Simulation summary

According to PBEsol, ZrTi3N2 in Imma (at 4 GPa) has a wavenumber of the lowest-lying optical phonon at the Brillouin zone centre (negative if imaginary) of 66.56 cm-1.

According to r2SCAN, Mn2InGe in I4mm has a formation energy from the elements of 0.01 eV atom⁻¹.

At the PBEsol level, AlCu<sub>3</sub> in P4/mmm, #123 shows a density of states within about 0.2 eV of the Fermi energy of 0.303 states/eV per atom, an average electron speed at the Fermi level of 9.982 10⁵ m/s, a direction-averaged Drude plasma frequency of 8.778 eV, an in-plane Drude plasma frequency of 8.818 eV, an ω<sub>p</sub> ∥ c of 8.698 eV and a mean ρ<sub>0</sub> × λ over crystal directions of 7.084 10⁻¹⁶ Ω m².

At the HSE06+BSE level, Rb<sub>2</sub>HfCl<sub>4</sub>Br<sub>2</sub> in I4/mmm, #139 shows an exciton binding energy (lowest direct state) of 1.676 eV, a lowest dipole-allowed exciton energy of 3.533 eV and a refractive index at 589 nm including excitonic effects of 1.906.

At the optB88-vdW level, WMo<sub>2</sub>Se<sub>2</sub>Te<sub>4</sub> in P3m1, #156 (ε<sub>biax</sub> = -1% in the (0001) plane) shows a strain-induced change in total energy of 2.650 meV/atom and a mean in-plane stress (negative in compression) of -1.660 GPa.

According to vdW-DF3-opt2, B2NP in P-4m2 (at 4 GPa) (remark: without LO-TO splitting) has a highest optical phonon frequency at Γ of 918 cm-1.

According to PET-OMat-S (machine-learned potential), ZnRh2 in Fd-3m has a formation energy from the elements of 0.13 eV atom⁻¹.

When BaAl4 (I4/mmm) is measured, the formation enthalpy is -28 kcal/mol (298 K). According to PET-OMAD-S (machine-learned potential), BaAl<sub>4</sub> in I4/mmm, #139 has a formation energy from the elements of -0.22 eV atom⁻¹.

According to PBEsol, Ba<sub>2</sub>Sb in I4/mmm, #139 (-0.5% [110] uniaxial strain) has a mean atomic volume of 40.8 Å³ per atom.

When LiNbO3 (R-3) is measured, a = 5.212, c = 14.356 Å (diffraction). When LiNbO3 (R3c) is measured, the density is 4.64 g/cm³ (298 K). According to r2SCAN, ilmenite LiNbO<sub>3</sub> has a lattice parameter along the a axis of 5.209 Å, a c of 14.22 Å, a ρ of 4.409 g cm⁻³, a ⟨d<sub>NN</sub>⟩ of 1.936 Å and an average distance d<sub>avg</sub> from Li to the 6 nearest atoms of 2.196 Å.

At the HSE06 level, TiPdGe in P-62m, #189 shows a density of states within about 0.2 eV of the Fermi energy of 0.242 states/eV per atom.

According to PBEsol, NiPt<sub>2</sub>Au<sub>9</sub> in C2/m, #12 (ε<sub>biax</sub> = +3% in the (001) plane) has a wavenumber of the lowest-lying optical phonon at the Brillouin zone centre (negative if imaginary) of 50.41 cm-1.